{"formula": "rhombohedral F3 O4 Sb1 Sn3", "sg": "R3, #146", "xc": "r²SCAN", "volume [Å³/atom]": 18}
{"formula": "SiH4", "sg": "I-43m", "xc": "HSE06+D3", "remark": "doubtful: two programs disagree under rVV10", "volume [Å³/atom]": 14}
{"formula": "CsMg2Zn2Bi3", "sg": "R-3m", "xc": "r²SCAN", "volume [Å³/atom]": 32}
{"formula": "tetragonal Cd4 S1 Se2 Te1", "sg": "P4/mmm, #123", "case": "at 3 GPa", "xc": "PBEsol", "volume [Å³/atom]": 22}
{"formula": "trigonal Mo1 Se2 Te4 Ti2", "sg": "P3m1, #156", "xc": "r2SCAN+rVV10", "volume [Å³/atom]": 26}
{"formula": "rhombohedral Al4 As4 In1 Sb1", "sg": "R3m, #160", "xc": "MACE-MPA-0 (machine-learned potential)", "volume [Å³/atom]": 26}
{"formula": "NbPtSe2Te2", "sg": "P-3m1", "xc": "r2SCAN+rVV10", "volume [Å³/atom]": 24}
{"formula": "orthorhombic Cu2 S1 Se3 Zn2", "sg": "Cmmm, #65", "xc": "PET-MAD-S 1.6 (machine-learned potential)", "volume [Å³/atom]": 17}
{"formula": "In2Ga3Al2As7", "sg": "R3m", "xc": "HSE06", "volume [Å³/atom]": 24}
{"formula": "Ni3ZnAl2", "sg": "P4/mmm", "xc": "SG4", "volume [Å³/atom]": 12}
{"formula": "rhombohedral Cd5 S4 Se1", "sg": "R3m, #160", "case": "+1% biaxial strain in the (0001) plane", "xc": "r²SCAN", "volume [Å³/atom]": 26}
{"formula": "cubic Li1 Pd2 Sb1", "sg": "Fm-3m, #225", "xc": "MACE-MPA-0 (machine-learned potential)", "volume [Å³/atom]": 16}
{"formula": "tetragonal Cd1 Pb4 Te5", "sg": "I4/mmm, #139", "xc": "BLYP", "volume [Å³/atom]": 37}
{"formula": "B2 HfRu", "sg": "Pm-3m", "case": "+3% uniaxial strain along [111]", "xc": "PET-MAD-S 1.6 (machine-learned potential)", "volume [Å³/atom]": 17, "lab value": "unstrained HfRu (Pm-3m): volume = 16.77 Å³/atom (diffraction)"}
{"formula": "orthorhombic Al6 Ni1 Rh3", "sg": "Amm2, #38", "case": "at 4 GPa", "xc": "r²SCAN", "volume [Å³/atom]": 13}
{"formula": "Ba3Nb2TiO9", "sg": "P-3m1", "xc": "r²SCAN", "volume [Å³/atom]": 13}
{"formula": "trigonal Mo3 Nb4 V2", "sg": "P-3m1, #164", "case": "+2% biaxial strain in the (0001) plane", "xc": "r²SCAN", "volume [Å³/atom]": 16}
{"formula": "cubic Ce1 Cs2 I6", "sg": "Fm-3m, #225", "xc": "PBEsol", "volume [Å³/atom]": 45}
{"formula": "tetragonal Ag1 Al4 Co3", "sg": "P4/mmm, #123", "case": "at 3 GPa", "xc": "HSE12s", "volume [Å³/atom]": 12}
{"formula": "orthorhombic Nb1 O8 Ti3", "sg": "Cmmm, #65", "xc": "WC", "volume [Å³/atom]": 9}
{"formula": "In2AlN2As", "sg": "P3m1", "case": "-2% biaxial strain in the (0001) plane", "xc": "r²SCAN", "volume [Å³/atom]": 17}
{"formula": "orthorhombic Hf2 Nb1 O8 V1", "sg": "Cmm2, #35", "xc": "r²SCAN", "volume [Å³/atom]": 12}
{"formula": "gallium antimonide-I", "xc": "SCAN", "volume [Å³/atom]": 28}
{"formula": "CuNiSbS3", "sg": "P212121", "case": "-0.5% biaxial strain in the (001) plane", "xc": "r²SCAN", "volume [Å³/atom]": 19}